Computed values

Task: estimate the PBEsol+D3(BJ) result for monoclinic Mg3PBrI2 (space group Pm) (remark: doubtful: it includes the strain energy of another functional's geometry).
Answer: energy of formation -1.1 eV per atom

Task: estimate the r²SCAN result for tetragonal Mg4Rb2KCsP4 (space group I4mm) (+2% (100) biaxial strain, out-of-plane dimension fixed).
Answer: static permittivity 11

Task: estimate the r²SCAN result for trigonal Hf3SnCGe3 (space group P3m1).
Answer: energy of formation 0.4 eV per atom

Task: estimate the r²SCAN result for orthorhombic Y3SbTe2 (space group Immm).
Answer: energy of formation -1.5 eV per atom

Task: estimate the GGA-PBEsol result for hexagonal lithium peroxide (space group P-62m) (ε_[1-100] = +1%, uniaxial).
Answer: calculated band gap 1.9 eV
When unstrained LiO (P63/mmc) is measured, the optical gap is 3.0 eV (powder, 295 K, UV/Vis diffuse reflectance).

Q: What does LDA give for tetragonal IrCu3Al8 (space group P422)?
A: The transverse speed of sound in a polycrystal is 2.860 km/s and the elastic Debye temperature is 392.4 K.

Task: estimate the AM05 result for tetragonal CdTi2 (space group I4/mmm) (remark: without LO-TO splitting).
Answer: top optical phonon 279 cm⁻¹

Task: estimate the SevenNet-0 (machine-learned potential) result for hexagonal ZnAuTi4C2 (space group P-6m2).
Answer: energy of formation -0.7 eV per atom

Q: What does GGA-PBEsol give for RaPbSeO6 (space group P312)?
A: The lowest optical phonon at the zone centre (negative if imaginary) is 76.18 cm⁻¹, the mean electronic relative permittivity is 4.219 and the long-wavelength refractive index (mean over directions) is 2.054.

Task: estimate the r²SCAN result for hexagonal La2NaC3O9F (space group P-6m2) (remark: doubtful).
Answer: hole mass (harmonic mean over directions) 1.982 m_e

Q: What does MS-PBEl give for orthorhombic Mo2WTaP4 (space group Pmm2)?
A: The density of states within about 0.2 eV of the Fermi level is 0.430 states/eV per atom.

Q: What does GGA-PBEsol give for orthorhombic Ag2Ti (space group Cmcm) (remark: not the ground state)?
A: The net moment is 0.2 μB per atom.

Task: estimate the HSE result for monoclinic Zr2In2Ag2Te5Se (space group Pm) (remark: doubtful: it includes the strain energy of another functional's geometry).
Answer: energy of mixing from AgInZrTe3 and AgInZrSe3 in the P21/m structure 5.685 meV/atom

Q: What does LDA give for trigonal InHgCsBr6 (space group P312)?
A: The volume is 37 Å³ per atom.

Task: estimate the MVS result for isoferroplatinum (Pt3Fe) ((001) in-plane biaxial strain of -1.6%) (remark: not the ground state).
Answer: net moment 1.3 μB per atom
When unstrained Pt3Fe (disordered fcc, Fm-3m) is measured, the saturation moment per atom is 1 μB (disordered by cold working, low temperature).

Task: estimate the rVV10 result for orthorhombic Pd2Nb (space group Immm).
Answer: volume 16 Å³ per atom